First-principles data

Calculations on the (100) surface of FrNa2P (Pmmn) (5.0 Å film) with r2SCAN meta-GGA yield a valence band maximum below the vacuum level of 2.26 eV.
With GAM, we obtain for MgZn2HgSeTe3 (Pm, #6) a longitudinal wave velocity of the polycrystalline aggregate of 3.262 km/s, a polycrystalline shear wave velocity of 1.796 km/s and a Debye temperature from elastic wave velocities of 186.9 K.
Calculations on a (0001)-oriented surface of tin ditelluride (SnTe2) (P-3m1, #164) (5.7 Å thick film) with PET-OMat-S (machine-learned potential) yield a surface formation energy of 0.20 J/m2.
Calculations on CaAg2In (10-10) (P6_3/mmc, #194) (4.1 Å thick film) with HSE06 hybrid DFT yield a calculated band gap E_g of 0.00 eV.
Calculations on a neutral cobalt-on-iridium antisite defect (Co(Ir)) in Ir2CoAl3 (P4/mmm, #123) (vs. pure elements, 24 atoms/cell) with r2SCAN meta-GGA yield an E_f of 1.13 eV.
With SevenNet-0 (machine-learned potential), we obtain for SrCuSeF (100) (P4/nmm, #129) (6.0 Å thick film) a surface formation energy of 0.50 J/m2.
With r2SCAN meta-GGA, we obtain for the neutral oxygen interstitial (O(i)) in La4SbP2Se (P2/m, #10) (32-site supercell) a density of states within about 0.4 eV of the Fermi energy of 0.207 states/eV per atom.
Calculations on a neutral Ag-on-Sc antisite (next to 4 Ag, 3 Al, 1 In and 6 Sc) in Sc4Ag2InAl (R-3m) (32-atom cell) with r2SCAN meta-GGA yield an average outward displacement of the defect's nearest neighbors of -0.037 angstrom and a largest host-atom relaxation distance of 0.249 angstrom.
Calculations on InAl3Sb4 (R3m, #160) with TASK yield a calculated widest band gap in the vicinity of the Fermi level of 1.678 eV and a calculated highest occupied to lowest unoccupied eigenvalue gap of 1.678 eV.
With MACE-MPA-0 (machine-learned potential), we obtain for Ta5VN10 (Amm2, #38) a Debye temperature from elastic wave velocities of 455.0 K.
Calculations on Sr2Zn3O5 (Immm) with DFT (PBEsol) yield a cell volume per atom of 12.8 Å3/atom.
With r2SCAN meta-GGA, we obtain for the (010) surface of Pd2Se3 (Pbcn) (13.0 Å film) a density of states within about 0.2 eV of the Fermi energy of 0.574 states/eV per atom.
Calculations on a (101)-oriented surface of cadmium telluride (CdTe) (P4_2/mnm, #136) (11.9 Å thick film) with DFT (PBEsol) yield a surface formation energy of 0.26 J/m2.
Calculations on ZrCo4P2 (P4_2/mnm, #136) with DFT (PBEsol) (remark: without LO-TO splitting) yield a maximum zone-center phonon frequency (no LO-TO splitting) of 414 1/cm.
Calculations on a neutral Mo-on-Si antisite in MoRu2Si (P4/mmm) (32-atom cell) with r2SCAN meta-GGA yield an average outward displacement of the defect's nearest neighbors of 0.054 angstrom and a largest host-atom relaxation distance of 0.057 angstrom.
Calculations on Cd5S3Te2 (11-20) (R3m, #160) (8.6 Å thick film) with HISS yield a calculated minimum vertical band gap of 2.504 eV.
Calculations on Ga5PAs3Sb (010) (Imm2, #44) (8.1 Å thick film) with SCAN+rVV10 (remark: doubtful: it includes the strain energy of another functional's geometry) yield a surface formation energy of 0.78 J/m2.
With r2SCAN meta-GGA, we obtain for Mn2Fe3Ni2 (100) (C2/m, #12) (4.9 Å thick film) (remark: not the ground state; doubtful: it includes the strain energy of another functional's geometry) a surface formation energy of 2.06 J/m2.
With HSE06 hybrid DFT, we obtain for the (10-10) surface of Mg3La3Pd2In (P-62m) (6.5 Å film) a calculated band gap E_g of 0.00 eV.
Calculations on a neutral gold-on-platinum antisite defect (Au(Pt)) in PtAu4 (I4/m, #87) (30-site supercell) with DFT-LDA yield a density of states within about 0.4 eV of the Fermi energy of 0.337 states/eV per atom.
With DFT (PBEsol), we obtain for BaZn3Ga4 (P4/mmm, #123) (remark: doubtful) a density of states within about 0.4 eV of the Fermi energy of 0.384 states/eV per atom.
Calculations on Co substituting for Pd in RhPdGa (I4mm) (1 in 9) with DFT (PBEsol) yield a substitutional energy of 0.98 eV.
Calculations on a neutral silicon vacancy (V(Si)) in Pd5Si (Cmcm, #63) (36-atom supercell, Si-rich conditions) with DFT (PBEsol) yield an E_f of 2.79 eV.
Calculations on YbH2O2Cl (P2_1/m, #11) with MACE-MPA-0 (machine-learned potential) yield a cell volume per atom of 12.9 Å3/atom. In experiments on it, the volume is 11.44 Å³/atom (141 K, diffraction).